DFT results

Mg2Sc6O (space group Fm-3m), (001) plane strained biaxially by -2.4% by DFT (PBEsol) -> mean atomic volume 19.7 Å³/atom
SrZnO2 (space group R-3m), -1% biaxial strain in the (10-10) plane by vdW-DF2 -> mean atomic volume 20.0 Å³/atom [measured: unstrained SrZnO2 (Pnma): volume = 13.90 Å³/atom (diffraction)]
Sn2Si3 (space group Imma) by DFT (PBEsol) -> mean atomic volume 25.3 Å³/atom
Mg2C (space group Fm-3m) by PBEsol+D3(BJ) -> mean atomic volume 12.8 Å³/atom
In4Ga2AlAs7 (space group C2) by hybrid DFT (HSE06) -> mean atomic volume 25.9 Å³/atom
Ni3Au4 (space group I4/mmm), [100] axis strained uniaxially by +1.2% by EAM (force field) -> mean atomic volume 14.5 Å³/atom
LiTiPtGa (space group P4/nmm) by DFT (PBEsol) -> mean atomic volume 14.7 Å³/atom
LiNbIrAl (space group F-43m) by hybrid DFT (HSE06) -> mean atomic volume 14.3 Å³/atom
Ti3Mo2Al (space group P4/mmm), P = 8 GPa by DFT-LDA -> mean atomic volume 14.5 Å³/atom
K2CaSnSe4 (space group P2/m) by PET-MAD-S 1.6 (machine-learned potential) -> mean atomic volume 28.7 Å³/atom
HfZrNb2Ga2 (space group I4mm) by PET-MAD-S 1.6 (machine-learned potential) -> mean atomic volume 18.8 Å³/atom
InGa4AlN6 (space group P3) by DFT (PBEsol) -> mean atomic volume 11.8 Å³/atom
chromium diboride (CrB2) (space group R-3m), (10-10) plane strained biaxially by +2.4% by SevenNet-0 (machine-learned potential) -> mean atomic volume 8.2 Å³/atom [measured: unstrained CrB2 (P6/mmm): volume = 7.82 Å³/atom (diffraction)]
K2ZrTaO6 (space group Fm-3m), (001) plane strained biaxially by +1.5% by HSEsol -> mean atomic volume 13.6 Å³/atom
In3PAsSb (space group P3m1) by rev-vdW-DF2 -> mean atomic volume 30.7 Å³/atom
Si2HCl5 (space group P2_1/c) by rVV10 -> mean atomic volume 25.4 Å³/atom
CaRhIn (space group Pnma) by hybrid DFT (HSE06) -> mean atomic volume 21.9 Å³/atom
CrCu2 (space group I4/mmm) by PET-OMat-S (machine-learned potential) -> mean atomic volume 12.8 Å³/atom
Ba4AsTe2I (space group I4/mmm) by mBEEF -> mean atomic volume 43.8 Å³/atom
TiTaGe (space group I4/mmm) by SevenNet-0 (machine-learned potential) -> mean atomic volume 17.2 Å³/atom
copper germanium telluride (Cu2GeTe3) (space group Cc) by PET-OMAD-S (machine-learned potential) -> mean atomic volume 26.4 Å³/atom
Bi2OS2 (space group P4/nmm), P = 4 GPa by rev-vdW-DF2 -> mean atomic volume 20.8 Å³/atom
Hf4C2AsS (space group P-6m2) by DFT (PBEsol) -> mean atomic volume 15.0 Å³/atom
CaYB2S6 (space group R-3), P = 0.5 GPa by DFT (PBEsol) -> mean atomic volume 22.0 Å³/atom